Calculated properties

Q: What does PET-OMAD-S (machine-learned potential) give for Cd2TeSe (Cm)?
A: The energy of formation is -0.46 eV per atom.

Q: What does DFT (PBEsol) give for rock-salt lead(II) selenide (-1.5% (111) biaxial strain)?
A: The lowest optical phonon at the zone centre (negative if imaginary) is 48.98 cm⁻¹.

Task: estimate the DFT (r2SCAN) result for TaZrC2 (P4/mmm, no. 123).
Answer: energy of formation -0.91 eV per atom

Q: What does DFT (PBE) give for niobium indium carbide MAX phase (P63/mmc, no. 194)?
A: The density of states within about 0.2 eV of the Fermi level is 0.455 states/eV per atom.

Q: What does DFT (PBEsol) give for ZrHfO4 (I41/a, no. 88)?
A: The elastic constant C33 is 324.1 GPa, the elastic constant C44 is 31.58 GPa, the Poisson's ratio (Hill average) is 0.330, the longitudinal speed of sound in a polycrystal is 5.958 km/s, the transverse speed of sound in a polycrystal is 3.001 km/s and the elastic Debye temperature is 451.3 K.

Task: estimate the DFT (r2SCAN) result for AsAlNSb (R3m, no. 160) (same cell size and shape as InAlNSb) (remark: doubtful).
Answer: mean Fermi velocity 5.846 10⁵ m/s

In experiments on Zr (P63/mmc), the resistivity is 40 μΩ cm (hcp, 293 K), the resistivity is 40 μΩ cm (hexagonal, 273 K) and the electron–phonon coupling constant is 0.41 (hcp).
Task: estimate the DFT (PBEsol) result for alpha-Zr (P63/mmc).
Answer: lowest optical phonon at the zone centre (negative if imaginary) 67.77 cm⁻¹, resistivity from phonons at 300 K (in the basal plane) 53.67 μΩ cm, resistivity from phonons at 300 K (along c) 43.98 μΩ cm, electron-phonon coupling constant λ 0.726 and electrons' mean free path at 300 K 3.076 nm

Task: estimate the DFT (r2SCAN) result for Mo2CAl (P-6m2, no. 187) (same cell size and shape as Mo2CSi).
Answer: resistivity at 300 K 34.9 μΩ cm

Q: What does DFT (PBE) give for rhombohedral perovskite potassium niobium oxide (-1.5% (0001) biaxial strain)?
A: The mean electron mass is 0.66 electron masses.

Q: What does DFT (LDA) give for RuWMo2 (Fm-3m)?
A: The density of states within about 0.2 eV of the Fermi level is 1.254 states/eV per atom and the mean Fermi velocity is 3.987 10⁵ m/s.

Task: estimate the DFT (PBE) result for AlB2-type titanium diboride (P6/mmm, no. 191) (uniaxial strain ∥ [1-100]: +2.4%).
Answer: lowest optical phonon at the zone centre (negative if imaginary) 487.1 cm⁻¹

Task: estimate the DFT (PBEsol) result for InAlN2 (R3m) (+0.8% biaxial strain in the (0001) plane).
Answer: mean electron mass 0.13 electron masses

Q: What does DFT (PBE) give for InGaAlN3 (P3m1) (-0.8% biaxial strain in the (0001) plane)?
A: The energy relative to the unstrained cell is 2.048 meV/atom and the mean in-plane stress, positive in tension is -2.858 GPa.

Experiment gives YZn (Pm-3m) a volume of 22.56 Å³/atom (diffraction).
Task: estimate the DFT (PBEsol) result for YZn (R-3m, no. 166).
Answer: volume 21.8 Å³ per atom

Experimentally, unstrained BAs (F-43m) has a smallest direct gap of 4.12 eV (298 K, ellipsometry).
Q: What does GFN1-xTB (tight binding) give for c-boron monoarsenide (+1.5% (001) biaxial strain)?
A: The computed smallest direct gap is 3.180 eV.

Task: estimate the PET-OMAD-S (machine-learned potential) result for NaInSe2 (I4/mcm, no. 140).
Answer: energy of formation -0.77 eV per atom

Measurements on BN (F-43m) find an electron mobility of 200 cm²/(V s) (zincblende, n-type, highest achieved, donor density 6e16 cm-3) and a hole mobility of 500 cm²/(V s) (cubic, 5e+18 carriers per cm³, Hall mobility, p-type).
Task: estimate the PBEsol on HSE06 bands with spin–orbit coupling result for c-boron nitride.
Answer: electron mobility at 300 K (mean over directions) 1148 cm²/(V s), electron mobility at 300 K (in the strained plane, on average) 1148 cm²/(V s), electron mobility at 300 K (normal to the strained plane) 1148 cm²/(V s), hole mobility at 300 K (mean over directions) 340.1 cm²/(V s), hole mobility at 300 K (in the strained plane, on average) 340.1 cm²/(V s) and hole mobility at 300 K (normal to the strained plane) 340.1 cm²/(V s)

Q: What does DFT (r2SCAN) give for VZrCSi (P4/mmm, no. 123) (same cell size and shape as HfZrCSi)?
A: The net moment is 0.21 μB per atom.

Task: estimate the rev-vdW-DF2 result for Mg3PbSe4 (P-43m, no. 215).
Answer: computed smallest direct gap 1.723 eV

Task: estimate the PBE+D3 result for CaCuO2 (P4/mmm) (at 5 GPa).
Answer: volume 11.2 Å³ per atom

Task: estimate the DFT (PBE) result for AlB3P4 (P-43m, no. 215).
Answer: energy of mixing from BP and AlP in the F-43m structure 258.3 meV/atom

In experiments on Nb2C (α, orthorhombic), the formation enthalpy is -191.5 kJ/mol.
Q: What does DFT (PBEsol) give for Nb2C (niobium subcarbide) (P-3m1, no. 164)?
A: The energy of formation is -0.55 eV per atom.

Task: estimate the HSE06@PBE result for Li4H3Cl (Pm-3m).
Answer: computed band gap 5.09 eV

Q: What does BLYP+D3 give for GaAl2P2As (I-4m2, no. 119)?
A: The computed smallest direct gap is 1.746 eV.